Calculated properties

Crystal  Symmetry  Method  Direction-averaged hole mass [m_0]  experiment
Sb2SiO5  Cmc21  r2SCAN, averaged at 300 K  3.64  -
BS  P-3m1  r2SCAN+rVV10, averaged at 300 K  0.62  BS (R-3m): hole mass = 0.93 m_e (in the basal plane, 295 K, micro-ARPES)